Calculated properties

At the revTPSS level, Y6Al2N (yttrium aluminum nitride) (Fm-3m, #225) shows a computed band-gap energy of 0.00 eV.
At the HSE level, Ca4Zr3O10 (I4/mmm) (remark: without LO-TO splitting) shows a highest-frequency Γ mode without LO–TO splitting of 806 cm^-1.
At the GGA-PBEsol level, Cd2Sn2As2BiSb (C2) (+2.4% uniaxial strain along [100], other dimensions held) (remark: without LO-TO splitting) shows a highest-frequency Γ mode without LO–TO splitting of 193 cm^-1.
At the r2SCAN+rVV10 level, the Ca-Cu compound CaCu (Pm-3m, #221) shows an average DOS within approximately ±0.2 eV of the Fermi level of 0.707 states/eV per atom, an average electron speed at the Fermi level of 6.476 10⁵ m/s, a direction-averaged ω_p of 6.591 eV and a direction-averaged ρλ of 8.697 10⁻¹⁶ Ω m².
According to HSE, Zr2SnN (zirconium tin nitride) (R-3m, #166) has an atomic volume of 17.3 Å³ per atom.
At the HSE level, h-BN (P63/mmc) (+2.4% shear strain between [11-20] and [0001]) (remark: doubtful: the step to a band edge, which was taken from another method's bands, may not hold here) shows a computed smallest valence-to-conduction band gap at the same k-point of 5.927 eV. When BN (hexagonal (layered), P63/mmc) is measured, the smallest direct gap is 6.42 eV (film, 300 K, photocurrent excitation spectroscopy).
According to EAM (force field), the Zr-Pd-Pt compound ZrPd6Pt2 (Immm, #71) has a polycrystalline shear wave velocity of 1.698 km/s and a Debye characteristic temperature from elastic data of 229.0 K.
At the GGA-PBEsol level, LuAgOS (Cmme, #67) (lattice parameters set to LuAuOS values) (remark: without LO-TO splitting) shows a highest-frequency Γ mode without LO–TO splitting of 525 cm^-1.
According to GGA-PBEsol, LiMg2GaS4 (lithium magnesium gallium sulfide) (I-42m, #121) has a bulk modulus K of 51 GPa.
According to GGA-PBEsol, the Ti-Ta-Cu compound TiTaCu (P4/nmm, #129) has an atomic volume of 15.1 Å³ per atom.
At the GGA-PBEsol level, the Ir-Tl compound Ir5Tl (Cmmm, #65) shows a lowest optical phonon frequency at Γ (imaginary shown as negative) of 73.12 cm^-1.
According to HSE, Cu2O3 (dicopper trioxide) (Fdd2, #43) has a computed smallest valence-to-conduction band gap at the same k-point of 1.676 eV.
At the BEEF-vdW level, Sr6AlFeO2 (strontium aluminum iron oxide) (Fm-3m, #225) (-1.5% [111] uniaxial strain, lateral dimensions fixed) (remark: doubtful) shows an E_strained − E_unstrained of 1.510 meV/atom and a uniaxial normal stress (compression negative) of -1.139 GPa.
At the GGA-PBEsol level, Ag4HfTe3S (Cm, #8) shows a lowest optical phonon frequency at Γ (imaginary shown as negative) of 35.08 cm^-1.
According to RS-DDH, AgAlP2Se5S (P1, #1) has a computed band-gap energy of 2.29 eV.
According to r²SCAN, Heusler HfRu2Sn (Fm-3m, #225) has a bulk modulus K of 220 GPa.
According to HSE, Ag2CdTiS2Se2 (Fmm2, #42) has a ΔE_f of -0.73 eV per atom.
At the HSE level, Cd2Be2STe3 (P3m1) shows a computed smallest valence-to-conduction band gap at the same k-point of 1.219 eV.
According to DD-PBE0, Al2PAs (P3m1, #156) has a computed smallest valence-to-conduction band gap at the same k-point of 2.603 eV.
At the HISS level, MgHgTe2 (magnesium mercury telluride) (P-4m2, #115) shows a computed band-gap energy of 1.71 eV.
According to GGA-PBEsol, W3GeO8 (Immm) has a ΔE_f of -1.84 eV per atom.
According to r2SCAN+D3(BJ), Zr2Ta2CN (P2/m, #10) has an average DOS within approximately ±0.2 eV of the Fermi level of 0.481 states/eV per atom, an arithmetic mean of the Voigt and Reuss shear moduli of 110.3 GPa, a VRH Young's modulus of 279.6 GPa, a Voigt-Reuss-Hill Poisson ratio ν_VRH of 0.267, a longitudinal sound velocity v_l (polycrystalline) of 5.710 km/s and a polycrystalline shear wave velocity of 3.219 km/s.
According to r²SCAN, LiTlRuH6 (lithium thallium ruthenium hydride) (P312, #149) has a ΔE_f of -0.01 eV per atom.
According to r²SCAN, the Rh-Al compound RhAl3 (Cmcm, #63) has an average DOS within approximately ±0.2 eV of the Fermi level of 0.341 states/eV per atom.
According to BEEF-vdW, SrLi2O2 (strontium lithium oxide) (I41/amd, #141) has a bulk modulus K of 64 GPa.
At the SG4 level, the K-Li-Bi compound KLi5Bi2 (P3m1, #156) shows an elastic stiffness coefficient c44 of 6.62 GPa, a Voigt-Reuss-Hill Poisson ratio ν_VRH of 0.224, a longitudinal sound velocity v_l (polycrystalline) of 2.918 km/s, a polycrystalline shear wave velocity of 1.740 km/s and a Debye characteristic temperature from elastic data of 194.9 K.
According to LDA, Ag3Al (Pmm2) (remark: doubtful: the k-mesh, or the interpolation on it, may be too coarse) has an average DOS within approximately ±0.2 eV of the Fermi level of 0.298 states/eV per atom.
According to WC, the Co-Pd-Pt compound Co2PdPt5 (I4/mmm, #139) has an average DOS within approximately ±0.2 eV of the Fermi level of 1.464 states/eV per atom, a spin polarization around the Fermi energy of -49.70 % and a highest spin magnetic moment among all atomic sites of 1.970 Bohr magnetons.
At the r2SCAN0 level, KLi2P (potassium lithium phosphide) (R-3m, #166) shows an atomic volume of 21.7 Å³ per atom.
According to HLE16, CsBeAs (cesium beryllium arsenide) (P-6m2, #187) (remark: doubtful) has a hole conductivity effective mass (directional harmonic mean) of 0.419 m_e.
According to EAM (force field), the Ag-Cu-Al compound AgCu2Al (I4/mmm, #139) (remark: without LO-TO splitting) has a highest-frequency Γ mode without LO–TO splitting of 262 cm^-1.
According to GGA-PBEsol, RbCaSbCl6 (P312, #149) (remark: without LO-TO splitting) has a highest-frequency Γ mode without LO–TO splitting of 255 cm^-1.